Simulation summary

## Ag₂Ir₄Tc₃Li₃ (P-6m2)
r2SCAN results
volume: 14.5 Å³ per atom

## SrPa2O6 (C2/m)
r2SCAN results
volume: 13.7 Å³ per atom

## L12 Rh₃Sc
PBE results
volume: 15.1 Å³ per atom
expt.: volume = 14.83 Å³/atom (diffraction)

## TiRh2 (P6422)
PBE results
volume: 14.8 Å³ per atom

## Mo₂KS₄ (P-1)
r²SCAN+rVV10 results
volume: 21.5 Å³ per atom

## PdNiPbF₆ (Pc)
r²SCAN+U results
volume: 14.8 Å³ per atom

## cubic perovskite CsCaCl3 (Pm-3m)
r2SCAN results
volume: 31.6 Å³ per atom

## Ta4Cu3Al3Si2 (Pm)
PBE results
volume: 14.3 Å³ per atom

## KWOF5 (Cm)
r²SCAN+rVV10 results
volume: 14.7 Å³ per atom

## BiSbTe₃ (R3m)
r²SCAN+D4 results
volume: 34.3 Å³ per atom

## Gd₂LiAsS₂ (Immm)
r2SCAN results
volume: 23.5 Å³ per atom

## Ru₃Co₅P₄ (Pm)
r2SCAN results
volume: 11.4 Å³ per atom

## TcBr3 (Fddd)
r²SCAN+rVV10 results
volume: 26.1 Å³ per atom
expt.: TcBr3 (Pmmn): volume = 26.39 Å³/atom (149 K, diffraction)

## VMnN₂ (Cmcm)
r2SCAN results
volume: 8.9 Å³ per atom

## CaSrF₄ (I4₁/amd)
r2SCAN results
volume: 14.8 Å³ per atom

## RhTe₄ (P2₁/c)
r²SCAN+rVV10 results
volume: 27.6 Å³ per atom